First-principles data

When CoNi3GeSi3 (space group R3) (-3% biaxial strain in the (0001) plane) is calculated with DFT-r2SCAN, the unit-cell edge length a is 6.148 Å, the c-axis length is 8.026 Å, the ρ is 7.431 g/cm³, the ⟨dNN⟩ is 2.319 Å, the minimum first-shell coordination distance d_min of Ni is 2.301 Å and the maximum first-shell Ni–neighbour separation r_max is 2.849 Å.
We ran rVV10 on Zr₃Se₂Te₄ (space group P3̄m1) and found that its unit-cell edge length a is 3.934 Å, its c-axis length is 19.78 Å, its ρ is 5.901 g/cm³ and its ⟨dNN⟩ is 2.867 Å.
We ran DFT-PBEsol on BaVNiP₂ (space group I4̄m2) ((001)-plane biaxial strain: -1%) and found that its unit-cell edge length a is 3.823 Å, its c-axis length is 12.64 Å, its ρ is 5.554 g/cm³, its ⟨dNN⟩ is 2.493 Å, its minimum first-shell coordination distance d_min of Ba is 3.303 Å and its maximum first-shell Ba–neighbour separation r_max is 3.823 Å.
We ran DFT-r2SCAN on LiGe₂ (space group R3̄m) (+1% axial strain in the [0001] direction) and found that its unit-cell edge length a is 3.921 Å, its ρ is 4.231 g/cm³, its ⟨dNN⟩ is 2.567 Å and its mean strain normal to the load axis is -0.044 %.
When m-Nb₁₂O₂₉ ((100)-plane biaxial strain: +1.6%) is calculated with DFT-r2SCAN, the unit-cell edge length a is 20.69 Å, the lattice parameter b is 3.877 Å, the c-axis length is 16.02 Å, the ρ is 4.477 g/cm³, the ⟨dNN⟩ is 1.874 Å and the minimum first-shell coordination distance d_min of O is 1.755 Å. In experiments on Nb12O29 (C2/m), a = 20.717 Å (diffraction, on the paper's own axes).
We ran DFT-PBEsol on Y₂Ni₄AlSi₃ (space group P4̄m2) and found that its unit-cell edge length a is 3.930 Å, its c-axis length is 9.556 Å, its ρ is 5.894 g/cm³ and its ⟨dNN⟩ is 2.440 Å.
We ran DFT-r2SCAN on Y5Ti3N8 (space group R-3m) (-1.6% uniaxial strain along [1-100]) and found that its unit-cell edge length a is 6.468 Å, its c-axis length is 16.18 Å, its ρ is 5.892 g/cm³, its ⟨dNN⟩ is 2.248 Å, its minimum first-shell coordination distance d_min of Y is 2.296 Å and its maximum first-shell Y–neighbour separation r_max is 2.427 Å.
When NaTaI₆ (space group C2/m) is calculated with HSE06+D3, the unit-cell edge length a is 7.581 Å, the lattice parameter b is 12.46 Å, the c-axis length is 7.324 Å, the ρ is 4.916 g/cm³, the ⟨dNN⟩ is 2.786 Å and the ∠(a, c) of the conventional cell is 109.5 °.
We ran DFT-r2SCAN on Ca₄PtAg (space group C2/c) ((001)-plane biaxial strain: +2.4%) and found that its unit-cell edge length a is 9.654 Å, its lattice parameter b is 13.99 Å, its c-axis length is 6.719 Å, its ρ is 4.137 g/cm³, its ⟨dNN⟩ is 2.996 Å and its minimum first-shell coordination distance d_min of Pt is 2.923 Å.
We ran DFT-r2SCAN on orthorhombic-II hafnium(IV) oxide ((001)-plane biaxial strain: -1.5%) and found that its unit-cell edge length a is 5.436 Å, its lattice parameter b is 3.250 Å, its c-axis length is 6.519 Å, its ρ is 12.14 g/cm³, its ⟨dNN⟩ is 2.132 Å and its minimum first-shell coordination distance d_min of Hf is 2.112 Å. Experimentally, unstrained HfO2 (phase not stated) has a density of 10.2 g/cm³.
When Hf₂Zr₂SSe₇ (space group P3m1) is calculated with r2SCAN+rVV10, the unit-cell edge length a is 3.754 Å, the c-axis length is 24.63 Å, the ρ is 6.208 g/cm³, the ⟨dNN⟩ is 2.658 Å, the minimum first-shell coordination distance d_min of Hf is 2.554 Å and the maximum first-shell Hf–neighbour separation r_max is 2.680 Å.
We ran HSE06+D3 on C₂H₄O₂SSe (space group Pc) (-2% axial strain in the [010] direction) and found that its unit-cell edge length a is 5.730 Å, its lattice parameter b is 5.301 Å, its c-axis length is 8.933 Å, its ρ is 2.389 g/cm³, its ⟨dNN⟩ is 1.278 Å and its minimum first-shell coordination distance d_min of O is 1.432 Å. Measurements on C2H4O2SSe (Pc) find a = 5.62, b = 5.429 Å (single crystal, 173 K, single-crystal X-ray diffraction, on the paper's own axes).
When Ti3Ni4 (space group R-3) (at 3 GPa) is calculated with DFT-r2SCAN, the unit-cell edge length a is 11.10 Å, the c-axis length is 4.986 Å, the ρ is 7.089 g/cm³, the ⟨dNN⟩ is 2.423 Å, the minimum first-shell coordination distance d_min of Ni is 2.412 Å and the maximum first-shell Ni–neighbour separation r_max is 3.064 Å. In experiments on Ti3Ni4 (R-3) at ambient pressure, a = 11.24, c = 5.077 Å (diffraction).
When La2CrAlO6 (space group P4/mmm) is calculated with DFT-r2SCAN (remark: not the ground state), the unit-cell edge length a is 5.409 Å, the c-axis length is 3.845 Å, the ρ is 6.682 g/cm³ and the ⟨dNN⟩ is 2.055 Å.
We ran DFT-r2SCAN on Au5Sn (space group R32) and found that its unit-cell edge length a is 5.132 Å, its c-axis length is 14.53 Å, its ρ is 16.59 g/cm³ and its ⟨dNN⟩ is 2.932 Å. In experiments on Au5Sn (R32), a = 5.092, c = 14.333 Å (diffraction) and the density is 17.08 g/cm³ (ζ', hcp).
We ran r2SCAN+D3(BJ) on C₂₆H₁₀N₄ (space group P1̄) (remark: doubtful: two programs disagree under rVV10) and found that its unit-cell edge length a is 3.845 Å and its lattice parameter b is 9.546 Å.
We ran HSE06+D3 on As₂S₂Se (space group R3m) ((0001)-plane biaxial strain: -0.5%) and found that its unit-cell edge length a is 3.618 Å, its c-axis length is 27.66 Å, its ρ is 4.655 g/cm³, its ⟨dNN⟩ is 2.545 Å, its minimum first-shell coordination distance d_min of Se is 2.563 Å and its maximum first-shell Se–neighbour separation r_max is 2.563 Å.
We ran r2SCAN+D3(BJ) on C₁₀H₆Br₂CuI₄N₂ (space group P1̄) and found that its unit-cell edge length a is 6.618 Å, its lattice parameter b is 8.509 Å, its c-axis length is 8.634 Å, its ρ is 3.311 g/cm³ and its ⟨dNN⟩ is 1.454 Å. When it is measured, a = 6.698, b = 8.585, c = 8.669 Å (single crystal, 293 K, single-crystal X-ray diffraction, on the paper's own axes).
We ran DFT-r2SCAN on Mg3Zn4S5Se2 (space group R3m) and found that its unit-cell edge length a is 3.934 Å, its c-axis length is 68.11 Å, its ρ is 3.562 g/cm³ and its ⟨dNN⟩ is 2.388 Å.
We ran DFT-HSE06 on Al3GaSe6 (space group Cm) and found that its unit-cell edge length a is 13.18 Å, its lattice parameter b is 7.084 Å, its c-axis length is 7.108 Å, its ρ is 3.703 g/cm³, its ⟨dNN⟩ is 2.371 Å and its ∠(a, c) of the conventional cell is 122.4 °.
We ran DFT-r2SCAN on Ti₃V₂N₄ (space group C2/m) (at 16 GPa) and found that its unit-cell edge length a is 9.578 Å, its lattice parameter b is 2.894 Å, its c-axis length is 7.231 Å, its ρ is 5.896 g/cm³, its ⟨dNN⟩ is 1.995 Å and its minimum first-shell coordination distance d_min of V is 1.941 Å.
We ran DFT-r2SCAN on In₃Al₂N₂P₃ (space group R3m) ((0001)-plane biaxial strain: -2%) and found that its unit-cell edge length a is 3.714 Å, its c-axis length is 46.98 Å, its ρ is 4.609 g/cm³, its ⟨dNN⟩ is 2.202 Å, its minimum first-shell coordination distance d_min of In is 2.157 Å and its maximum first-shell In–neighbour separation r_max is 2.552 Å.
When CdZnSeTe (space group Cc) is calculated with DFT-PBEsol, the unit-cell edge length a is 8.611 Å, the lattice parameter b is 8.612 Å, the c-axis length is 7.358 Å, the ρ is 5.723 g/cm³, the ⟨dNN⟩ is 2.546 Å and the ∠(a, c) of the conventional cell is 125.2 °.
We ran DFT-HSE06 on Li₂ZnGeS₄ (space group I4̄2m) and found that its unit-cell edge length a is 5.286 Å, its c-axis length is 11.32 Å, its ρ is 2.941 g/cm³ and its ⟨dNN⟩ is 2.284 Å. In the lab, Li2ZnGeS4 (α, orthorhombic) shows a density of 2.922 g/cm³ (calculated from X-ray cell).
When LiNaPb₂Cl₆ (space group R3) (25% unlike-species pairs, R3 ordering) is calculated with DFT-r2SCAN, the unit-cell edge length a is 7.126 Å, the c-axis length is 18.53 Å, the ρ is 4.016 g/cm³ and the ⟨dNN⟩ is 2.695 Å.
We ran DFT-r2SCAN on WPdNi₂Ge₂ (space group P4mm) and found that its unit-cell edge length a is 3.614 Å, its c-axis length is 6.228 Å, its ρ is 11.29 g/cm³, its ⟨dNN⟩ is 2.421 Å, its minimum first-shell coordination distance d_min of Ni is 2.372 Å and its maximum first-shell Ni–neighbour separation r_max is 2.868 Å.
We ran DFT-r2SCAN on CrMoP₂ (space group P6̄m2) (12% unlike-species pairs, P6̄m2 ordering) and found that its unit-cell edge length a is 3.166 Å, its c-axis length is 12.29 Å, its ρ is 6.531 g/cm³ and its ⟨dNN⟩ is 2.369 Å.
When Ti₂WMoCo₈ (space group P3m1) (at 1.5 GPa) is calculated with DFT-PBEsol, the unit-cell edge length a is 4.629 Å, the c-axis length is 7.530 Å, the ρ is 10.07 g/cm³, the ⟨dNN⟩ is 2.418 Å, the minimum first-shell coordination distance d_min of W is 2.683 Å and the maximum first-shell W–neighbour separation r_max is 2.820 Å.
When Ba₂RuPbS₆ (space group P4/mmm) is calculated with DFT-r2SCAN, the unit-cell edge length a is 5.013 Å, the c-axis length is 10.05 Å, the ρ is 5.096 g/cm³, the ⟨dNN⟩ is 2.632 Å, the minimum first-shell coordination distance d_min of Ru is 2.297 Å and the maximum first-shell Ru–neighbour separation r_max is 2.507 Å.
We ran DFT-r2SCAN on low-temperature monoclinic barium bismuth oxide (space group P2₁/c) ((001)-plane biaxial strain: +3%) and found that its unit-cell edge length a is 6.388 Å, its lattice parameter b is 6.347 Å, its c-axis length is 10.65 Å, its ρ is 7.569 g/cm³, its ⟨dNN⟩ is 2.282 Å and its minimum first-shell coordination distance d_min of Bi is 2.112 Å. When unstrained BaBiO3 (orthorhombic) is measured, the density is 7.88 g/cm³.
When LaZn₂GeC (space group Cmcm) is calculated with DFT-r2SCAN, the unit-cell edge length a is 3.950 Å, the lattice parameter b is 12.16 Å, the c-axis length is 7.298 Å, the ρ is 6.711 g/cm³, the ⟨dNN⟩ is 2.243 Å and the minimum first-shell coordination distance d_min of C is 1.965 Å.
When Mo₁₅Co (space group Pm3̄m) (-0.75% axial strain in the [111] direction) is calculated with DFT-PBEsol, the unit-cell edge length a is 6.220 Å, the ρ is 10.34 g/cm³, the ⟨dNN⟩ is 2.675 Å, the minimum first-shell coordination distance d_min of Co is 2.676 Å, the maximum first-shell Co–neighbour separation r_max is 2.700 Å and the mean strain normal to the load axis is 0.244 %.